Band gap: calculated and measured

Cr23C6 (Fm-3m). Calculations give 0.00 eV with BLYP, 0.53 eV with PBE0, 0.00 eV with PBEsol, 0.00 eV with rVV10, 0.00 eV with LDA, 0.00 eV with HSE06, 0.00 eV with RPBE and 0.00 eV with PBE. Experiment gives 0 eV (metallic, no gap).

kagome FeGe. Calculations give 0.00 eV with PBE, 0.00 eV with r2SCAN+rVV10, 0.00 eV with HISS, 0.00 eV with TM, 0.00 eV with PBEsol, 0.00 eV with HSE06, 0.00 eV with r2SCAN and 0.00 eV with LDA. In the lab it is 0 eV (hexagonal kagome (CoSn type), metallic, no gap).

parawollastonite-type CdSiO3. Calculations give 2.36 eV with vdW-DF2, 3.32 eV with r2SCAN, 4.44 eV with HSE06, 2.58 eV with PBE, 5.16 eV with PBE0, 2.62 eV with rev-vdW-DF2, 3.33 eV with LAK and 2.79 eV with revPBE+D3. In the lab it is 5.1 eV (powder, 10 K, synchrotron UV-VUV luminescence excitation edge).

chalcopyrite CdGeAs2. Calculations give 0.00 eV with PBEsol, 1.18 eV with PBEsol0, 0.57 eV with mBJ, 1.00 eV with PBE0, 0.10 eV with r2SCAN, 0.62 eV with GW (G₀W₀@HSE06), 0.46 eV with HSE06 and 0.00 eV with vdW-DF3-opt1. In the lab it is 0.54 eV (298 K), 0.53 eV and 0.57 eV.

dufrenoysite Pb2As2S5. Calculations give 1.94 eV with r2SCAN, 1.86 eV with r2SCAN+rVV10 and 2.29 eV with HSE06. Measurements give 1.64 eV (polycrystal) and 1.39 eV.

WMoC2 (P-6m2). Calculations give 0.00 eV with BLYP, 0.00 eV with LDA, 0.00 eV with r2SCAN, 0.00 eV with PBE, 0.00 eV with HSE06, 0.00 eV with v2-sregTM, 0.00 eV with PBEsol and 0.00 eV with WC. Measurements give 0 eV (hexagonal, a metal, no gap).

Pb2(BO3)Br (P321). Calculations give 5.16 eV with DSH, 3.33 eV with PBE, 5.04 eV with DD-r2SCANH, 3.22 eV with vdW-DF3-opt2, 4.28 eV with HSE06, 3.25 eV with PBEsol, 3.16 eV with LDA and 3.70 eV with r2SCAN. Measurements give 3.33 eV (UV absorption edge).

patronite VS4 (C2/c). Calculations give 2.47 eV with HSE06, 0.46 eV with LDA, 1.98 eV with GW (G₀W₀@HSE06), 0.83 eV with rVV10, 1.03 eV with r2SCAN+D3(BJ), 1.04 eV with r2SCAN, 1.41 eV with r2SCAN+D4 and 0.93 eV with TM. Experiment gives 1.0 eV (approximate).

LaPd2Sb2 (P4/nmm). Calculations give 0.00 eV with LDA, 0.00 eV with r2SCAN, 0.00 eV with AM05, 0.00 eV with optB88-vdW, 0.00 eV with PBEsol, 0.00 eV with PBE, 0.00 eV with rVV10 and 0.00 eV with LAK. Measurements give 0 eV (a metal, no gap).

SrCdGeSe4 (Ama2). Calculations give 2.41 eV with HSE06, 1.38 eV with PBEsol, 2.81 eV with DD-RSH-CAM, 1.87 eV with r2SCAN, 1.79 eV with r2SCAN+rVV10, 2.70 eV with GLLB-SC, 1.39 eV with LDA and 2.01 eV with HLE17. In the lab it is 1.9 eV (orthorhombic).

NaNO2 (Imm2). Calculations give 2.56 eV with GAM, 2.87 eV with LAK, 4.61 eV with mBJ, 7.09 eV with GW (G₀W₀@r2SCAN), 4.40 eV with HSE06, 2.28 eV with LDA, 2.83 eV with r2SCAN and 2.39 eV with PBEsol. Measurements give 3.14 eV (optical gap, 293 K) and 3.22 eV (optical gap, 77 K, optical absorption onset).

NaSnP (P63mc). Calculations give 0.58 eV with PBE, 0.97 eV with GW (G₀W₀@PBE), 1.06 eV with HSE06, 1.81 eV with PBE0, 0.43 eV with PBEsol+D3(BJ), 1.36 eV with GW (G₀W₀@HSE06), 0.87 eV with r2SCAN and 0.55 eV with PBEsol. Experiment gives 0.95 eV (optical gap, from a Tauc plot for an indirect gap, at an unstated temperature, by diffuse reflectance).

CsMo6Se7 (R-3). Calculations give 0.00 eV with r2SCAN and 0.00 eV with HSE06. In the lab it is 0 eV (a metal, no gap).

SrHgGeSe4 (Ama2). Calculations give 2.27 eV with GLLB-SC, 1.13 eV with LDA, 1.10 eV with PBEsol, 2.06 eV with HSE06, 2.99 eV with r2SCAN0, 1.53 eV with r2SCAN, 1.48 eV with r2SCAN+D3(BJ) and 2.30 eV with G0W0 with spin-orbit coupling. Experiment gives 2.42 eV (powder).

cubic Laves phase UAl2. Calculations give 0.00 eV with PBEsol, 0.00 eV with r2SCAN, 0.00 eV with optB88-vdW, 0.00 eV with LDA, 0.00 eV with HSE06, 0.00 eV with TM, 0.00 eV with PBEsol+SOC and 0.00 eV with AM05. Measurements give 0 eV (a metal, no gap).

Tl4PbI6 (Pbam). Calculations give 2.60 eV with HSE03, 2.55 eV with r2SCAN+rVV10, 2.05 eV with PBE, 2.70 eV with LAK, 1.99 eV with PBEsol and 2.81 eV with HSE06. In the lab it is 2.35 eV (295 K, optical absorption edge).